Computed values

InGaAlSb₃ [P1], Imm2 ordering | B3LYP (remark: doubtful: it includes the strain energy of another functional's geometry) | energy per atom referenced to the Cm atomic arrangement: -0.119 meV per atom
Li4NbO4 [I4/m], +1% biaxial strain in the (001) plane | DFT-PBEsol | lattice parameter a: 7.710 Å | lattice constant c: 3.230 Å | volumetric mass density: 3.194 g/cm^3 | average nearest-neighbor distance ⟨dNN⟩: 1.932 Å | shortest center-to-vertex distance in the O coordination polyhedron: 1.932 Å | distance from oxygen to the furthest atom in its first coordination sphere: 2.048 Å
Mg4CuO5 [I4/mmm], -2% biaxial strain in the (001) plane | PET-OMat-S (machine-learned potential) | mean atomic volume: 9.5 Å³/atom
MoWTe₄ [P-6m2] | rVV10 | conduction-band effective mass: 0.50 mₑ
AgCuAl [R3m] | EAM (force field) | mean atomic volume: 15.3 Å³/atom
CaCl2-type PtO₂ | vdW-DF-cx | ΔE relative to the rutile structure: -65.07 meV per atom
Cd₂SSe [P-4m2] | DFT-PBE | mean atomic volume: 27.9 Å³/atom
W₃MoS₄Se₄ [Pmm2] | rev-vdW-DF2 | distance from sulfur to the furthest atom in its first coordination sphere: 2.434 Å
rhombohedral KNbO3 [R3m] | DFT (LDA) | mean atomic volume: 12.4 Å³/atom; vs observed: KNbO3 (P4mm): volume 12.98 Å³/atom (diffraction)
K₂ClBr [P4mm] | DFT (LDA) | harmonic average of the effective mass of holes over crystal directions: 1.006 mₑ
ScAlN₂ [P-6m2] | PET-OMat-S (machine-learned potential) | mean atomic volume: 11.9 Å³/atom
AlBCO, free-standing 2D crystal | DFT-HSE06 | calculated smallest direct gap: 3.337 eV